Simulation summary

Sr2OsGaO6 (strontium osmium gallium oxide) [No. 225] by r2SCAN meta-GGA (remark: not the ground state) → mean atomic volume 12 Å³ per atom
Li-Pd-Ga compound LiPdGa2 [No. 225], (001) in-plane biaxial strain of +0.8% by AM05 → mean atomic volume 14 Å³ per atom [experimental value: unstrained LiPdGa2 (Fm-3m): volume 13.87 Å³/atom (diffraction)]